First-principles data

PtZrGe (#216), biaxial ε∥ = +2%, (111) plane / MACE-MPA-0 (machine-learned potential) / volume 20 Å³/atom; vs measured: unstrained PtZrGe (Pnma): volume 16.91 Å³/atom (295 K, diffraction)
Sn2TeSe (#123) / DFT (PBEsol) / shear modulus (Hill average) 28.19 GPa / Young's modulus (Hill average) 71.63 GPa / highest zone-centre vibration of the computed cell 111.7 cm⁻¹ / Poisson's ratio (Hill average) 0.270 / longitudinal speed of sound in a polycrystal 3.733 km/s / transverse speed of sound in a polycrystal 2.094 km/s